First-principles data

DFT-r2SCAN predicts that Ca₂Zn₃Ga₄Si in C222 has a lattice constant a of 5.815 Å, a lattice constant b of 5.822 Å and a lattice constant c of 10.99 Å.

DFT-r2SCAN gives LaCoN3 in C2/m a lattice constant a of 10.71 Å, a lattice constant b of 4.045 Å and a lattice constant c of 7.447 Å.

DFT-r2SCAN predicts that Sc6Au5Ga in C2/m has a lattice constant a of 4.739 Å, a lattice constant b of 14.35 Å and a lattice constant c of 6.818 Å.

DFT-r2SCAN gives a substitutional N impurity at the S site (next to 1 Hg and 3 Zn) in ordered Hg₀.₅Zn₀.₅S₀.₅Se₀.₅ in Cm (1 in 9) a lattice constant a of 6.910 Å, a lattice constant b of 3.991 Å, a lattice constant c of 20.58 Å, a mean distance from the doped site to its 4 nearest neighbours of 2.042 Å and a change in volume per atom of -3.094 %.

DFT-r2SCAN predicts that a substitutional Bi impurity at the Sb site in AuSb in R3̄m (1 in 14) has a lattice constant a of 4.133 Å, a lattice constant c of 19.21 Å, a mean distance from the doped site to its 3 nearest neighbours of 2.835 Å and a change in volume per atom of 0.704 %.

DFT-r2SCAN predicts that a substitutional Si impurity at the Ga site in Hf₂TiGa₂ in P4/mbm (1 in 12) has a lattice constant a of 6.972 Å, a lattice constant c of 3.758 Å, a mean distance from the doped site to its 9 nearest neighbours of 2.723 Å and a change in volume per atom of -0.628 %.

DFT-r2SCAN gives Se substituting for P (site 1 of 4) in Al5P4Sb in R3m (1 in 12) a lattice constant a of 3.980 Å, a lattice constant c of 48.69 Å, a mean distance from the doped site to its 4 nearest neighbours of 2.551 Å and a change in volume per atom of 0.555 %.

DFT-HSE06 gives a substitutional Re impurity at the Mg site in MgSiO₃ post-perovskite in Cmcm (25% Re) a lattice constant a of 2.756 Å, a lattice constant b of 10.02 Å, a lattice constant c of 6.655 Å and a change in volume per atom of 10.19 %.

DFT-PBEsol predicts that a substitutional Ag impurity at the Rh site in WRh₃ in P6₃/mmc (1 in 18) has a lattice constant a of 5.456 Å, a lattice constant c of 4.344 Å, a mean distance from the doped site to its 12 nearest neighbours of 2.734 Å and a change in volume per atom of 0.842 %.

DFT-PBEsol gives Cd5Zn2Se3Te4 in P1 a lattice constant a of 4.369 Å, a lattice constant b of 9.775 Å and a lattice constant c of 10.74 Å.

DFT-PBEsol gives a (100) film of MgScHf (about 8 Å thick) a lattice constant a of 3.173 Å, a lattice constant b of 13.23 Å, a mean distance to the nearest neighbour of 3.030 Å and a height between the outermost atoms of 6.500 Å.

Experiment gives Cs3Sb2Cl9 (P-3m1) a = 7.633, c = 9.345 Å. DFT-r2SCAN predicts that α-Cs3Sb2Cl9 in P-3m1 has a lattice constant a of 7.626 Å and a lattice constant c of 9.320 Å.

In experiments on SnSe2 (P-3m1), a = 3.81, c = 6.14 Å (single crystal). r2SCAN+rVV10 predicts that CdI2-type SnSe₂ has a lattice constant a of 3.830 Å and a lattice constant c of 6.204 Å.

DFT-r2SCAN predicts that a substitutional Au impurity at the Nb site in C15 NbCr₂ in Fd3̄m (1 in 8) has a lattice constant a of 6.896 Å, a mean distance from the doped site to its 16 nearest neighbours of 2.875 Å and a change in volume per atom of -0.776 %.

DFT-r2SCAN gives In substituting for Al (4-fold site) in Al4Hf2NbC6 in R-3m (1 in 16) a lattice constant a of 3.297 Å, a lattice constant c of 48.95 Å, a mean distance from the doped site to its 4 nearest neighbours of 2.212 Å and a change in volume per atom of 1.241 %.

DFT-r2SCAN gives a substitutional Se impurity at the Te site in Cu₂CdSiS₂Te₂ in C2 (1 in 8) a lattice constant a of 12.22 Å, a lattice constant b of 5.781 Å, a lattice constant c of 5.773 Å, a mean distance from the doped site to its 4 nearest neighbours of 2.503 Å and a change in volume per atom of -1.401 %.

DFT-r2SCAN gives a substitutional B impurity at the C site (site 2 of 4) in Ta₂Nb₄MoC₇ in R3̄m (14.3% B) a lattice constant a of 3.164 Å, a lattice constant c of 54.31 Å, a mean distance from the doped site to its 6 nearest neighbours of 2.268 Å and a change in volume per atom of 1.204 %.

DFT-r2SCAN predicts that Zr₅C₃Sn₂ in P1̄ has a lattice constant a of 3.374 Å, a lattice constant b of 3.374 Å and a lattice constant c of 17.42 Å.

DFT-r2SCAN predicts that MgAgGaSe₃ in Cm has a lattice constant a of 12.06 Å, a lattice constant b of 8.154 Å and a lattice constant c of 13.77 Å.

DFT-r2SCAN predicts that a substitutional As impurity at the Al site in NbRu₂Al in Fm3̄m (1 in 8) has a lattice constant a of 6.153 Å, a mean distance from the doped site to its 8 nearest neighbours of 2.661 Å and a change in volume per atom of -0.107 %.

DFT-HSE06 predicts that a substitutional Cu impurity at the Co site (site 1 of 2) in Co₃B₂O₆ kotoite (1 in 12) (remark: not the ground state) has a lattice constant a of 4.511 Å, a lattice constant b of 5.485 Å, a lattice constant c of 8.457 Å, a mean distance from the doped site to its 6 nearest neighbours of 2.100 Å and a change in volume per atom of 0.069 %.

DFT-HSE06 predicts that Rh substituting for Ca in scheelite-type CaMoO4 in I41/a (1 in 8) has a lattice constant a of 5.231 Å, a lattice constant c of 11.36 Å, a mean distance from the doped site to its 8 nearest neighbours of 2.423 Å and a change in volume per atom of -1.206 %.

DFT-HSE06 predicts that a substitutional Rh impurity at the Sr site in Sr₂SnO₄ in P4₂/ncm (1 in 8) has a lattice constant a of 5.775 Å, a lattice constant c of 12.44 Å and a change in volume per atom of -0.111 %.

DFT-r2SCAN gives BaZn2AlSn in I4mm a lattice constant a of 4.638 Å and a lattice constant c of 11.21 Å.

DFT-r2SCAN predicts that a substitutional Ti impurity at the Y site in Ba₃YSb₃ in C2/c (1 in 4) has a lattice constant a of 10.67 Å, a lattice constant b of 13.57 Å, a lattice constant c of 8.621 Å, a mean distance from the doped site to its 5 nearest neighbours of 2.987 Å and a change in volume per atom of -1.741 %.

DFT-PBEsol gives Zn substituting for Ga in PuGa3 in P63/mmc (1 in 18) (remark: not the ground state) a lattice constant a of 6.130 Å, a lattice constant c of 4.551 Å, a mean distance from the doped site to its 12 nearest neighbours of 2.952 Å and a change in volume per atom of -0.107 %.

DFT-PBEsol predicts that Sr substituting for La (next to 1 Bi, 2 Ge and 3 Te) in La4GeBiTe2 in P2/m (1 in 16) has a lattice constant a of 7.838 Å, a lattice constant b of 4.521 Å, a lattice constant c of 7.874 Å, a mean distance from the doped site to its 6 nearest neighbours of 3.258 Å and a change in volume per atom of 0.605 %.

DFT-r2SCAN predicts that a substitutional Fe impurity at the Sn site in Sc₂TiSnN in P4/mmm (12.5% Fe) (remark: doubtful: the cells may be in different spin or electronic states, so their differences needn't come from the stated change) has a lattice constant a of 4.485 Å, a lattice constant c of 4.130 Å, a mean distance from the doped site to its 12 nearest neighbours of 3.019 Å and a change in volume per atom of -0.147 %.

DFT-r2SCAN predicts that a substitutional Li impurity at the Ir site in A15 Cr₃Ir (1 in 8) has a lattice constant a of 4.594 Å, a mean distance from the doped site to its 12 nearest neighbours of 2.497 Å and a change in volume per atom of -1.126 %.

DFT-r2SCAN predicts that a substitutional P impurity at the Se site (site 2 of 2) in a sheet of ordered PtS₀.₅Se₁.₅ (1 in 12) has a lattice constant a of 6.348 Å, a lattice constant b of 7.321 Å, a height between the outermost atoms of 2.754 Å, a mean distance from the doped site to its 3 nearest neighbours of 2.331 Å and a change in area per atom of 0.253 %.

DFT-r2SCAN gives a substitutional Cu impurity at the Zn site (site 4 of 4) in Hg₂Zn₄STe₅ in P1 (1 in 12) a lattice constant a of 4.331 Å, a lattice constant b of 8.691 Å, a lattice constant c of 9.703 Å, a mean distance from the doped site to its nearest neighbour of 2.264 Å and a change in volume per atom of -0.913 %.

DFT-r2SCAN predicts that Pt₂NiZn in I4/mmm has a lattice constant a of 3.929 Å and a lattice constant c of 7.084 Å.